{"compound": "tetragonal Pd2GeSi", "space_group": "#123", "method": "PBE", "bulk modulus B_0 [GPa]": 138}
{"compound": "orthorhombic GaIn3AsSb3", "space_group": "#25", "method": "PET-OMat-S (machine-learned potential)", "bulk modulus B_0 [GPa]": 41}
{"compound": "Al3As2Sb", "space_group": "P3m1", "method": "PBE", "bulk modulus B_0 [GPa]": 59}
{"compound": "α-quartz SiO2", "method": "rigid-ion Morse (force field)", "bulk modulus B_0 [GPa]": 38, "experiment": "bulk modulus 37.8 GPa (295 K, Voigt-Reuss-Hill average of measured elastic constants)"}
{"compound": "rhombohedral scandium gallium aluminum oxide (ScGa2AlO6)", "space_group": "#146", "method": "MACE-MPA-0 (machine-learned potential)", "bulk modulus B_0 [GPa]": 191}
{"compound": "tetragonal Nb2Se8I", "space_group": "#97", "method": "PET-MAD-S 1.6 (machine-learned potential)", "bulk modulus B_0 [GPa]": 18}
{"compound": "orthorhombic tantalum tungsten molybdenum carbide (TaW2MoC4)", "space_group": "#38", "method": "PET-OMat-S (machine-learned potential)", "bulk modulus B_0 [GPa]": 343}
{"compound": "rock-salt ZrAs", "method": "rSCAN", "bulk modulus B_0 [GPa]": 126}
{"compound": "half-Heusler BiNiY", "method": "r2SCAN", "bulk modulus B_0 [GPa]": 87}
{"compound": "tetragonal lithium scandium cobalt hydride (LiScCoH5)", "space_group": "#129", "method": "PET-OMat-S (machine-learned potential)", "bulk modulus B_0 [GPa]": 53}
{"compound": "hexagonal Pb3Si3N8", "space_group": "#174", "method": "MACE-MPA-0+D3(BJ) (machine-learned potential)", "bulk modulus B_0 [GPa]": 78}
{"compound": "monoclinic indium gallium aluminum antimonide (In2Ga3AlSb6)", "space_group": "#8", "method": "PET-MAD-S 1.6 (machine-learned potential)", "bulk modulus B_0 [GPa]": 46}
{"compound": "trigonal Ca2PCl", "space_group": "#156", "method": "PBEsol", "bulk modulus B_0 [GPa]": 39}
{"compound": "face-centered cubic Co", "method": "PBE", "bulk modulus B_0 [GPa]": 215, "experiment": "bulk modulus 182 GPa (300 K)"}
{"compound": "Co3PdSi4", "space_group": "R3", "method": "GFN1-xTB (tight binding)", "bulk modulus B_0 [GPa]": 163}
{"compound": "AlB2-type Ga2Ba", "space_group": "#191", "method": "PBEsol", "bulk modulus B_0 [GPa]": 41}
{"compound": "body-centered cubic W", "method": "AM05", "bulk modulus B_0 [GPa]": 337, "experiment": "bulk modulus 300 GPa (single crystal, from elastic constants)"}
{"compound": "rock-salt InN", "space_group": "Fm-3m", "system": "on the lattice of ScN", "method": "PET-OMat-S (machine-learned potential)", "bulk modulus B_0 [GPa]": 258, "experiment": "unstrained InN (rocksalt, Fm-3m): bulk modulus 170 GPa"}
{"compound": "cubic C", "space_group": "#227", "method": "LDA", "bulk modulus B_0 [GPa]": 463, "experiment": "bulk modulus 442 GPa (diamond, isothermal)"}
{"compound": "monoclinic PbSi3C4", "space_group": "#8", "method": "PET-MAD-S 1.6 (machine-learned potential)", "bulk modulus B_0 [GPa]": 177}
{"compound": "cubic Fe", "space_group": "#225", "method": "LDA", "bulk modulus B_0 [GPa]": 343, "experiment": "Fe (Im-3m): bulk modulus 168.3 GPa (300 K)"}
{"compound": "orthorhombic platinum iridium aluminum arsenide (PtIrAlAs)", "space_group": "#31", "method": "MACE-MPA-0 (machine-learned potential)", "bulk modulus B_0 [GPa]": 160}
{"compound": "cubic Hf4CN3", "space_group": "#221", "method": "PBEsol", "bulk modulus B_0 [GPa]": 285}
{"compound": "trigonal GeSi2", "space_group": "#164", "method": "PET-MAD-S 1.6 (machine-learned potential)", "bulk modulus B_0 [GPa]": 81}